| Crystal | Symmetry | Theory | Formation energy [eV/atom] | experiment |
|---|---|---|---|---|
| Hf₇Pd₃₅Te₁₂ | #65 | r2SCAN meta-GGA | -0.65 | - |
| Rb₈Hg₄AlVSi₂Te₁₆ | #111 | r²SCAN+rVV10 | -0.68 | - |
| Ba₂Pd₂Zn | #71 | r2SCAN meta-GGA | -0.52 | - |
| Mn6In2B | Fm-3m | r2SCAN meta-GGA | -0.10 | - |
| PtGaSe | #31 | r2SCAN meta-GGA | -0.50 | - |
| BiHgO2Cl | C2/c | r²SCAN+D4 | -1.02 | - |
| ThFe4P12 | Im-3 | r2SCAN meta-GGA | -0.60 | - |
| La₂Pt₂O₇ | #227 | r2SCAN meta-GGA | -2.13 | - |
| Mg₃InGaO₆ | #160 | r2SCAN meta-GGA | -2.49 | - |
| Zr6Pd2Ag | I4/mmm | r2SCAN meta-GGA | -0.36 | - |
| Ta₃Ni₁₁Te₂ | #139 | r2SCAN meta-GGA | -0.30 | - |
| ordered Cd₀.₅Zn₀.₅Sn₀.₅Ge₀.₅N₂ | #7 | r²SCAN+rVV10 | -0.16 | - |
| CuTi32N28 | R32 | r2SCAN meta-GGA | -1.79 | - |
| Hf₃Si₂N₂ | #194 | r2SCAN meta-GGA | -1.06 | - |
| Dy7InI8Cl16 | P2 | optB86b-vdW | -1.99 | - |
| Na₂PdPtCuAg | #2 | DFT (PBEsol) | -0.10 | - |
| Ca₂Hf₃C₃O₂ | #139 | r2SCAN meta-GGA | -1.83 | - |
| enargite-type Cu₃SbS₄ | - | r2SCAN meta-GGA | -0.30 | Cu3SbS4 (I-42m): formation enthalpy = -248 kJ/mol, or -0.321 eV/atom (powder, 298 K, EMF) |
| RhPt₅ | #164 | r2SCAN meta-GGA | 0.00 | - |
| Ca₈Ni₁₅SiO₂₄(O₂)₈ | #6 | r²SCANh | -1.54 | - |
| NaLiCaSiTe₄ | #11 | HSE06 hybrid DFT | -0.82 | - |
| LiCu2AsS4 | I-4 | HSE06 hybrid DFT | -0.50 | - |
| Th₂MoO₅ | #87 | r2SCAN meta-GGA | -3.42 | - |
| MgHg₁₀TcSe₄S₈ | #1 | r²SCAN+rVV10 | -0.26 | - |